Calculations on Rb3NaTe2 (Pmn21) with HSE06 yield an E_form of -1.07 eV/atom. With r2SCAN, we obtain for B1 scandium phosphide an E_form of -1.69 eV/atom. In the lab, it shows a formation enthalpy of -343 kJ/mol (298 K, Knudsen effusion at 1767-2209 K). Calculations on Tm3GeC (Cmcm) with r2SCAN yield an E_form of -0.75 eV/atom. Calculations on Sr2Cu(AsO4)2 (C2/m) with r2SCAN+U yield an E_form of -2.13 eV/atom. With r2SCAN, we obtain for GaAlO3 (R32) an E_form of -2.68 eV/atom. With PBEsol, we obtain for Lu6CoBi2 (P-62m) an E_form of -0.46 eV/atom. With r2SCAN, we obtain for Sr2GeO4 (P21/c) an E_form of -2.74 eV/atom. With r2SCAN, we obtain for VFe3Al2 (P-3m1) an E_form of -0.20 eV/atom.